DFT results

Within PET-MAD-S 1.6 (machine-learned potential), HfWC2 (P4/mmm) is found to have a cell volume per atom of 11.1 Å³ per atom.

ordered Ge0.75Si0.25 (P3m1, No. 156) (-2.4% uniaxial strain along [1-100]) was studied in GFN1-xTB (tight binding), where its cell volume per atom equals 23.5 Å³ per atom.

Within PBEsol, HfGeZrTiO8 (I-4) (+2.4% biaxial strain in the (001) plane) is found to have a cell volume per atom of 10.7 Å³ per atom.

Sc2Ru3Cu3C2 (P-4m2, No. 115) was studied in revPBE, where its cell volume per atom equals 13.3 Å³ per atom.

ordered NaCl0.8Br0.2 (I4/mmm, No. 139) was studied in r2SCAN, where its cell volume per atom equals 23.0 Å³ per atom.

M-type YTaO4 was studied in MACE-MPA-0 (machine-learned potential), where its cell volume per atom equals 12.7 Å³ per atom. In the lab, YTaO4 (P2/c) shows a volume of 12.21 Å³/atom (diffraction).

Bi3SbTe6 (R3m, No. 160) (-1.5% biaxial strain in the (0001) plane) was studied in rev-vdW-DF2, where its cell volume per atom equals 33.7 Å³ per atom.

Within PBEsol, ordered Mg0.5Zn0.5O (Pmn21, No. 31) (-1% biaxial strain in the (001) plane) is found to have a cell volume per atom of 12.3 Å³ per atom.

Within PBEsol, Ta2Nb3MoC6 (P3m1) (-2% biaxial strain in the (11-20) plane) is found to have a cell volume per atom of 10.5 Å³ per atom.

WTaCN (Pm, No. 6) (+3% biaxial strain in the (001) plane) was studied in PBEsol, where its cell volume per atom equals 11.0 Å³ per atom.

rock-salt NaBr (Fm-3m) (at 3 GPa) was studied in PBEsol, where its cell volume per atom equals 23.3 Å³ per atom. Experimentally, NaBr (Fm-3m) at ambient pressure has a volume of 26.64 Å³/atom (diffraction).

Within PBEsol, Hf2ZrTiO8 (I-42m, No. 121) (-1% uniaxial strain along [110]) is found to have a cell volume per atom of 10.8 Å³ per atom.